DD-r2SCANH gives B₂O₃-I a calculated bandgap energy of 11.07 eV. Experimentally, B2O3 (P3121) has a band gap of 9.0 eV (α, hexagonal).
GGA-PBEsol gives cubic NaPd₃H (sodium palladium hydride) [Pm-3m] (compare: mixture) an electronic band gap from the PBE functional revised for solids (PBEsol) of 0.00 eV.
a fit to the RPA's screening (on r2SCAN's bands) predicts that orthorhombic CaGa₂I₄ (calcium gallium iodide) [Cmmm] has an inverse screening length of 1.10 Å⁻¹.
r2SCAN meta-GGA predicts that rhombohedral LiMg₄Sb₃ (lithium magnesium antimonide) [R-3m] has an E_form of -0.54 eV/atom.
r2SCAN meta-GGA predicts that L10 PdZn has an average volume per atom of 13.9 A^3/atom. When it is measured, the volume is 14.06 Å³/atom (diffraction).
r2SCAN meta-GGA predicts that triclinic Ga2 O11 Si4 [P1] has a density of 3.05 g/cm³ and an E_coh of 5.98 eV/atom.
r2SCAN meta-GGA predicts that Lu2O2S [P-3m1] has a largest principal effective mass of holes of 7.27 m_e, a VB1–VB2 splitting at the VBM of 0.00 eV, a closest approach in energy of the next band to the lowest conduction band in the vicinity of the CBM of 1.48 eV and a minimum energy spacing between the highest and second-highest valence bands near the band edge of 0.00 eV.
r2SCAN meta-GGA predicts that LiSnP [R3m] has an εs of 13.1.
r2SCAN meta-GGA gives orthorhombic Gd₃Co₇Ni₂B₆ (gadolinium cobalt nickel boride) [Cmmm] a modulus of rigidity of 129.2 GPa and a Young modulus of 320 GPa.
r2SCAN+rVV10 predicts that orthorhombic Na₂PtO₂ (sodium platinum oxide) [Immm] has an E_form of -1.26 eV/atom.
r2SCAN+rVV10 predicts that rhombohedral Rb₂BiSe₆ (rubidium bismuth selenide) [R-3] has a width of the hyperbolic energy window of 0.00 eV, a C*ab of 10, a CIELAB L* of 56, a redness (a*) of -8, a CIELAB yellow-blue coordinate b* of 5 and a lowest principal plasma energy of 2.01 eV.
r2SCAN meta-GGA gives rhombohedral Li₂PtP (lithium platinum phosphide) [R-3m] an intrinsic (phonon-limited) resistivity along the easy transport direction at 300 K of 13.38 μΩ-cm, a ratio of the largest to the smallest principal resistivity of 32.39, a r2SCAN electron-phonon resistivity at 77 K in the Ziman approximation of 3.32 μΩ-cm, a temperature coefficient of the phonon-limited resistivity at 300 K in r2SCAN of 0.37 % per K, a Drude relaxation time at 300 K (r2SCAN) of 7.2 fs and an intraband plasma energy at the r2SCAN level of 5.88 eV.
GGA-PBEsol gives tetragonal Pt₂ZnGa₂Si (platinum zinc gallium silicide) [P-4m2] (wavelength: 532, thickness: 10) a lowest principal plasma energy of 6.36 eV, a reflectance R at λ = 532 nm of 59 %, a plasmonic quality factor −ε1/ε2 at 532 nm of 0.89, a CIELAB L* of 84, a redness (a*) of 3 and a CIELAB yellow-blue coordinate b* of 25.
r2SCAN meta-GGA gives tetragonal CsBiO₂ (cesium bismuth oxide) [P4mm] a density of 6.60 g/cm³ and an E_coh of 3.37 eV/atom.
r2SCAN, for the best-conducting or the mean polarisation predicts that tetragonal Mg₆PdPt intermetallic [P4/mmm] has a lowest plasmon energy (best-conducting or mean polarization) of 12.47 eV.
HSE06, on the structure from r2SCAN+rVV10, of the electrons alone, at long wavelengths gives Cs2BrCl5 [R-3m] a birefringence Δn calculated with HSE06 of 0.632 and a refractive index from the HSE06 hybrid functional of 1.814.
r2SCAN meta-GGA gives monoclinic Li₂HfSe₃ (lithium hafnium selenide) [C2/m] an ε∞ of 7.08, a minimum optical vibrational frequency of 53 cm^-1, a maximum phonon frequency ω_max at Γ (with NAC) of 341 cm^-1, a largest principal refractive index of 2.77 and a largest principal Born effective charge of Hf of 6.02 e.
r2SCAN meta-GGA predicts that Rb2OTe [P321] has a calculated Kane energy EP of the lowest direct interband transition of 0.37 eV.
GGA-PBE predicts that tetragonal Li₂MgSn₂ intermetallic [I4/mmm] has an E_form of -0.25 eV/atom.
a learned potential, on a structure that the potential relaxed and DFT didn't predicts that Na3LuH2Si2O8 [C2/c] has an equilibrium volume V0 from ML force field relaxation only (no DFT relaxation) of 11.52 A^3/atom, an E_f (MLIP energy and geometry, not DFT-relaxed) of -2.654 eV/atom and a MLP-predicted formation energy with respect to competing phases for a structure relaxed by the MLP only, without DFT of 26 meV per atom.
r2SCAN meta-GGA predicts that MnH3AsO6 [P63] (remark: the magnetic order is undecided) has a magnetic moment of 0.00 μ_B/atom.
HSE06 hybrid DFT gives tetragonal NaLi₃TiO₄ (sodium lithium titanium oxide) [I4/m] a calculated bandgap energy of 6.13 eV.
evGW0 gives KGa2I3Br4 [P1] a calculated bandgap energy of 5.61 eV.
GGA-PBEsol predicts that rhombohedral CsNi₃HgS₂ (cesium nickel mercury sulfide) [R-3m] has a resistivity ρ at 300 K of 10.7 μΩ-cm.